AlTaO4 (Pbcn), +1% uniaxial strain along [010] / GGA-PBE / CBM effective mass: 0.88 m₀
SnHfZn2N4 (Pc), at p = 16 GPa / GGA-PBE / hole conductivity effective mass (directional harmonic mean): 0.541 m₀
MoNbS3Se (P3m1), (0001) biaxial strain, ε = +3.6% / GFN1-xTB (tight binding) / DOS within ~0.2 eV of EF: 0.798 states/eV per atom / E_strained − E_unstrained: 20.83 meV/atom / average in-plane stress (σxx + σyy)/2 (tensile > 0): 4.923 GPa
Mo5B2Si (T2), (001) biaxial strain, ε = +2.4% / r2SCAN meta-GGA / a-axis length: 6.166 angstrom / c lattice constant: 10.85 angstrom / density ρ: 8.522 g/cm^3 / average nearest-neighbour interatomic distance: 2.350 angstrom / d_min(B–first shell): 2.197 angstrom / longest center-to-vertex distance in the B coordination polyhedron: 2.434 angstrom; vs experimental value: unstrained Mo5B2Si (T2, tetragonal D8, I4/mcm): density 8.8 g/cm³; unstrained Mo5B2Si (I4/mcm): a = 6.001, c = 11.022 Å (powder X-ray diffraction)
TiSnS4, sheet / rVV10 / ionization potential (IP): 6.51 eV
ordered Sc0.75Al0.25N (I4/mmm) / PET-MAD-S 1.6 (machine-learned potential) / G_VRH: 170.0 GPa / isotropic Young's modulus in the Voigt–Reuss–Hill (VRH) scheme: 401.6 GPa / c11: 397.7 GPa / c12: 101.8 GPa / c13: 113.3 GPa / c33: 441.1 GPa
Mg3SSe2 (P3m1), -1% uniaxial strain along [11-20] / SevenNet-l3i5 (machine-learned potential) / E_strained − E_unstrained: 0.396 meV/atom / longitudinal stress in uniaxial tension (+) or compression (−): -0.495 GPa
MoW2S5Se (Cm) / MS2 / theoretical minimum vertical band gap: 1.572 eV
NaTlI2 (P4/mmm), lattice fixed to that of TlInI2 / MACE-MPA-0 (machine-learned potential) / min. optical phonon freq. at Γ (imag. as negative): -46.24 cm⁻¹
NbTaAsP (Imm2), (100) biaxial strain, ε = -2.4% / GGA-PBEsol / longest center-to-vertex distance in the Nb coordination polyhedron: 2.567 angstrom / ε⊥ (normal to the (100) plane): 2.189 %
MoVSe2Te2 (P3m1) / rev-vdW-DF2 / density ρ: 6.851 g/cm^3 / average nearest-neighbour interatomic distance: 2.585 angstrom / a-axis length: 3.435 angstrom / c lattice constant: 13.28 angstrom / V-site bond length averaged over the 6 nearest neighbours: 2.595 angstrom
PdCo (P-6m2), uniaxial ε_[11-20] = +2.4%, ε⊥ = 0 / RPBE / magnetization M: 1.13 Bohr magnetons per atom; vs experimental value: unstrained PdCo (phase not stated): saturation moment per atom 1.16 μB
γ-titanium aluminide (P4/mmm) / WC / DOS within ~0.2 eV of EF: 0.925 states/eV per atom / average electron speed at the Fermi level: 3.621 10⁵ m/s / G_VRH: 70.20 GPa / isotropic Young's modulus in the Voigt–Reuss–Hill (VRH) scheme: 176.2 GPa / c11: 204.4 GPa / c12: 61.92 GPa; vs experimental value: TiAl (L1_0 (gamma), P4/mmm): Young's modulus 176.9 GPa (polycrystal, 298 K, single-phase, composition off-stoichiometric, as extruded, tensile test); TiAl (γ, P4/mmm): shear modulus 75.7 GPa (298 K)
Cr4S3OBr4, sheet / PBE+U (remark: doubtful) / ionization potential (IP): 6.37 eV
TaSnSe4, sheet / WC / DOS within ~0.2 eV of EF: 0.442 states/eV per atom
RuSrNO2 (P4/mmm) / GGA-PBE / cell volume per atom: 12.5 A^3/atom